First-principles data

| Formula | Space group | System | lab value | Method | Remark | Result |
|---|---|---|---|---|---|---|
| cubic AlB3N4 | P-43m | uniaxial strain ε = -0.5% along [110] | - | HSE | - | calculated direct band gap 4.920 eV |
| orthorhombic RbNaAuSb | Ama2 | - | - | HSE | - | calculated direct band gap 1.278 eV |
| InTaO4 | Cmmm | +2% uniaxial strain along [100], other dimensions held | - | r²SCAN | - | calculated direct band gap 2.865 eV |
| CdAsSe3 | R-3 | - | - | mBEEF | - | calculated direct band gap 1.638 eV |
| Th2NAsO | P3m1 | +0.5% biaxial strain in the (0001) plane | - | SCAN+rVV10 | - | calculated direct band gap 1.395 eV |
| hexagonal sodium antimonide | P6_3/mmc | 4 GPa | Na3Sb (α, P63/mmc) at ambient pressure: band gap 1.1 eV | GW (G0W0 from HSE06) | - | calculated direct band gap 1.918 eV |
| triclinic Mo4Se5STe2 | P1 | - | - | HSE06+D3(BJ) | - | calculated direct band gap 1.591 eV; harmonic average of the effective mass of holes over crystal directions 0.857 m₀ |
| tetragonal Mg2SiGeAs4 | I-4 | - | - | B1WC | - | calculated direct band gap 1.927 eV |
| tetragonal silicon disulfide (SiS2) | P4_2/nmc | - | - | r2SCAN+D3(BJ) | - | calculated direct band gap 2.338 eV |
| orthorhombic SiSSe | Ima2 | - | - | r2SCAN+rVV10 | doubtful: it relaxed to a cell whose proportions differ from the given one's by over 8% | calculated direct band gap 2.786 eV |
| tetragonal RbClF | I4/mmm | - | - | HSE | - | calculated direct band gap 4.636 eV |
| monoclinic NaH2N | C2 | - | - | HSE | - | calculated direct band gap 3.359 eV |
| trigonal GaAl2N3 | P3m1 | - | GaAl2N3 (alloy, P63mc): band gap 4.87 eV (film, optical transmittance and reflectance) | PBEsol+D3 | - | calculated direct band gap 3.100 eV |
| tetragonal AgCd2AlSe4 | I-4 | 2 GPa | - | r²SCAN | - | calculated direct band gap 1.290 eV |
| trigonal Pb3SSe2 | P-3m1 | - | - | PBE0 | - | calculated direct band gap 1.242 eV |
| orthorhombic ordered Rb0.75K0.25I | Cmmm | -2% (001) biaxial strain | - | HSE | - | calculated direct band gap 4.858 eV |
| tetragonal NaMgBN2 | I-4m2 | uniaxial strain ε = -0.75% along [001] | - | LDA | - | calculated direct band gap 2.732 eV |
| monoclinic Pb2BiNbO6 | C2/m | - | - | DD-RSH-CAM | - | calculated direct band gap 3.291 eV |
| Sc3GaN4 | I4/mmm | at 7.5 GPa | - | LDA | - | calculated direct band gap 0.381 eV |
| hexagonal magnesium dichloride (MgCl2) | P6_3mc | - | MgCl2 (R-3m): band gap 9.2 eV | rev-vdW-DF2 | - | calculated direct band gap 5.386 eV |
| monoclinic TlSbF4 | C2 | in the TlAsF4 lattice | - | r2SCANh | - | calculated direct band gap 4.841 eV |
| rhombohedral Cd2Mg5Te7 | R3m | - | - | r²SCAN | - | calculated direct band gap 2.131 eV |
| trigonal YCuTe2 | P3m1 | - | - | TASK | - | calculated direct band gap 2.154 eV |
| scheelite-type yttrium orthovanadate | I4_1/a | - | YVO4 (I41/amd): band gap 3.7 eV (host lattice of activated phosphor) | HSE | - | calculated direct band gap 4.346 eV |